Calculated properties

Calculations on tetragonal RaCu₂Si₂ in I4/mmm with DFT (r2SCAN) yield a ΔEf of -0.15 eV atom⁻¹.
Calculations on Mn3Al in I4/mmm with DFT (r2SCAN) yield a ΔEf of -0.19 eV atom⁻¹.
With DFT (PBE), we obtain for tetragonal CeSF in P4/nmm a ΔEf of -2.92 eV atom⁻¹.
Calculations on trigonal KZnGaAs₂ in P3m1 with DFT (r2SCAN) yield a ΔEf of -0.52 eV atom⁻¹.
With DFT (PBE), we obtain for cubic MnFeCo₂ in Fm3̄m a ΔEf of -0.04 eV atom⁻¹.
Calculations on LaInBr4 in I41/amd with optB86b-vdW yield a ΔEf of -1.54 eV atom⁻¹.
With PBE+D3, we obtain for triclinic NH₄HPI₃ in P1̄ a ΔEf of -0.29 eV atom⁻¹.
Calculations on orthorhombic WMo₂Se₆ in Cmcm with r²SCAN+D4 yield a ΔEf of -0.71 eV atom⁻¹.
Calculations on Ag6O(AsO4)2 in I4/mmm with DFT (r2SCAN) yield a ΔEf of -0.62 eV atom⁻¹.
With DFT (r2SCAN), we obtain for rhombohedral TlSnS₂ in R3̄m a ΔEf of -0.43 eV atom⁻¹.
With DFT (r2SCAN), we obtain for orthorhombic CsMoO₃Cl in Pnma a ΔEf of -2.08 eV atom⁻¹.
Calculations on monoclinic Ba₃Sn₂O₅(OH)₄ in C2/m with DFT (r2SCAN) yield a ΔEf of -2.05 eV atom⁻¹.
With DFT (PBE), we obtain for triclinic Cu₂B₃PS₄ in P1 a ΔEf of -0.27 eV atom⁻¹.
Calculations on hexagonal Na₂CuBe₃P₃ in P6₃mc with DFT (PBEsol) yield a ΔEf of -0.34 eV atom⁻¹.
With DFT (r2SCAN), we obtain for trigonal CaCN₂ in P3₁21 a ΔEf of -0.89 eV atom⁻¹. As measured, CaCN2 (R-3m) has a formation enthalpy of -351 kJ/mol (at 298 K).
Calculations on tetragonal Co₅Be₂P in I4/mmm with DFT (r2SCAN) yield a ΔEf of -0.20 eV atom⁻¹.
Calculations on Ag2HgSnTe4 in I-4 with r²SCAN+rVV10 yield a ΔEf of -0.14 eV atom⁻¹.
With r²SCAN+rVV10, we obtain for Cd3U2Cl12 in P-3 a ΔEf of -1.76 eV atom⁻¹.
Calculations on orthorhombic CaGdAlO₄ in Cmc2₁ with DFT (PBE) yield a ΔEf of -3.15 eV atom⁻¹.
Calculations on VF2 in Pbca with r²SCAN+U+rVV10 yield a ΔEf of -2.95 eV atom⁻¹.
Calculations on monoclinic Co₂TeO₆ in C2/m with r²SCAN+U+rVV10 yield a ΔEf of -1.13 eV atom⁻¹.
Calculations on CaTc2Si2 in I4/mmm with DFT (PBEsol) yield a ΔEf of -0.45 eV atom⁻¹.
Calculations on Sr2MnRuGe2 in P4/nmm with DFT (r2SCAN) yield a ΔEf of -0.55 eV atom⁻¹.
Calculations on tetragonal La₂Pt₂Pb in P4/mbm with r²SCAN+rVV10 yield a ΔEf of -1.13 eV atom⁻¹.
Calculations on Cs3Pb3Bi in P-1 with DFT (r2SCAN) yield a ΔEf of -0.43 eV atom⁻¹.
Calculations on GaCrSe3 in P-3m1 with r²SCAN+rVV10 yield a ΔEf of -0.74 eV atom⁻¹.
With DFT (r2SCAN), we obtain for MgB in P63/mmc a ΔEf of -0.12 eV atom⁻¹.
Calculations on tetragonal Eu₂MgF₆ in I4/mmm with DFT (r2SCAN) yield a ΔEf of -3.95 eV atom⁻¹.
Calculations on monoclinic CrBrCl₂ in C2/m with r²SCAN+U+rVV10 yield a ΔEf of -1.28 eV atom⁻¹.
With r²SCAN+rVV10, we obtain for rhombohedral CsAg₃Tl₂P₂ in R3̄m a ΔEf of -0.10 eV atom⁻¹.
Calculations on tetragonal RbTlTe₂ in I4/mcm with DFT (r2SCAN) yield a ΔEf of -0.68 eV atom⁻¹.
With DFT (r2SCAN), we obtain for tetragonal MgCo₂P₂ in I4/mmm a ΔEf of -0.58 eV atom⁻¹.